First-principles data

With rev-vdW-DF2, we obtain for NaBiF6 in Fm-3m (on the lattice of NaSbF6) a calculated Eg of 2.28 eV.
With rev-vdW-DF2, we obtain for a 2D sheet of Cu₂WS₄ (copper tungsten sulfide) (in-plane strain: +4%, biaxial) a calculated direct gap Eg,dir of 1.859 eV.
Calculations on Ag₉InSn₂ in P6̄m2 (under biaxial strain of +1.2% in the (112̄0) plane) with DFT (PBEsol) yield a calculated Eg of 0.00 eV.
Calculations on PdNb₂S₃Se₃ in Cm (uniaxial strain ∥ [010]: +0.8%) with PBE+D3(BJ) yield a maximum first-shell Se–neighbour separation r_max of 2.734 angstrom and an average transverse strain of -0.141 %.
With r2SCAN meta-GGA, we obtain for MgZn₂Te₃ in P3m1 a length of lattice vector a of 4.392 angstrom, a length of lattice vector c of 21.71 angstrom, a D_calc of 4.924 g/cm^3, a nearest-neighbor distance averaged over all atoms of 2.670 angstrom, a shortest Mg–neighbor distance in the first coordination shell of 2.740 angstrom and a maximum first-shell Mg–neighbour separation r_max of 2.804 angstrom.
With LDA (VWN), we obtain for w-boron nitride a calculated direct gap Eg,dir of 8.056 eV. In the lab, BN (hexagonal (h-BN), P63/mmc) shows a smallest direct gap of 6.4 eV (film, 300 K, photocurrent spectroscopy).
With HSE06@PBE, we obtain for ilmenite-type sodium bismuthate (at p = 6 GPa) a calculated Eg of 2.62 eV. As measured, NaBiO3 (R-3) at ambient pressure has a band gap of 2.53 eV.
With DFT (PBEsol), we obtain for Al₃As₂Sb in P3m1 (+1.5% biaxial strain parallel to (101̄0), zero out-of-plane strain) an electron band mass of 0.09 m0.
Calculations on H₂ZrMoO₆ in R3̄ with DFT (PBE) yield a formation energy per atom of -1.77 eV/atom.
Calculations on body-centered cubic silicon in Im3̄m with optB88-vdW yield a near-Fermi-level density of states (DOS, window half-width ≈ 0.4 eV) of 0.488 states/eV per atom and an energy relative to the Pm3̄m phase of 258.0 meV atom⁻¹.
With DFT (PBE), we obtain for cesium tin(IV) iodide double perovskite a polycrystalline P-wave velocity of 1.740 km/s, a speed of sound (shear waves, polycrystal) of 0.904 km/s and a Debye temperature derived from elastic moduli of 83.54 K.
Calculations on B3Al2P5 in R3m with DFT (PBE) yield an atomic volume of 15.2 Å³/atom.
Calculations on ordered In₀.₅Ga₀.₅AlO₃ in R3 with DFT (PBE) yield an atomic volume of 10.1 Å³/atom.
With TPSS, we obtain for GeSi₂ in C2/m (+3.6% strain along the [100] axis, no transverse cell relaxation) a strain-induced change in total energy of 14.33 meV atom⁻¹ and a uniaxial stress (+ tensile, − compressive) of 5.837 GPa.
With rev-vdW-DF2, we obtain for SnGe3S2Se2 in Pm (+0.8% biaxial strain in the (001) plane) a calculated direct gap Eg,dir of 1.009 eV.
With PBE+D3(BJ), we obtain for ordered HfS₀.₅Se₁.₅ in P3m1 (remark: doubtful: the gap is so narrow that the bands may be inverted) an electron band mass of 0.44 m0.